Calculated properties

ScAl₂N₃ (space group P3m1) / DFT (PBEsol) / electron effective mass m* 1.04 m₀
Cs₂AgSbCl₆ double perovskite, at 4 GPa / PW91 / electron effective mass m* 0.35 m₀
cubic Rb₂S, +2.25% uniaxial strain along [001] / DFT (PBEsol) / electron effective mass m* 0.33 m₀
zincblende CdSe (space group F4̄3m), +1.6% biaxial strain in the (111) plane / PBEsol+D3(BJ) / electron effective mass m* 0.04 m₀ [experiment: CdSe (F-43m): electron mass = 0.119 m_e (film, doped, 10.5 nm, 4.2 K, cyclotron resonance)]